1. W3Al [#225]: DFT (r2SCAN) theoretical bandgap 0.00 eV
2. TiAl3-type NbGa3: hybrid DFT (HSE06) theoretical bandgap 0.00 eV
3. Ti2SnB3 [#164]: DFT (r2SCAN) theoretical bandgap 0.00 eV
4. NaLiGeWN4 [#82]: DFT (r2SCAN) theoretical bandgap 1.02 eV
5. La4PtGa3 [#25]: r²SCAN+rVV10 theoretical bandgap 0.00 eV
6. ReSbSiO8 [#20]: hybrid DFT (HSE06) theoretical bandgap 4.04 eV
7. Ba2CaB2N4 [#166]: hybrid DFT (HSE06) theoretical bandgap 3.29 eV
8. Bi13O20 [#197]: DFT (r2SCAN) theoretical bandgap 0.74 eV
9. Zn2SbN3 [Imm2]: QSGW theoretical bandgap 1.70 eV [observed: Zn2SbN3 (alloy, P63mc): band gap 1.55 eV (film, 4.25 K, near-band-edge photoluminescence)]
10. Be49C17N10 [#216]: hybrid DFT (HSE06) theoretical bandgap 2.32 eV
11. Mo9S26 [#8]: DD-r²SCANH with spin-orbit coupling theoretical bandgap 1.97 eV
12. Rb3KV4F24 [R-3]: hybrid DFT (HSE06) theoretical bandgap 5.10 eV
13. Au17InAl18S36 [#38]: hybrid DFT (HSE06) theoretical bandgap 1.12 eV
14. SrGa2Br6 [R3]: G0W0 with spin-orbit coupling theoretical bandgap 5.38 eV
15. NaCu3HfSnO6 [#5]: DFT (r2SCAN) theoretical bandgap 1.72 eV
16. Cd21Se22S [P-1]: hybrid DFT (HSE06) theoretical bandgap 1.00 eV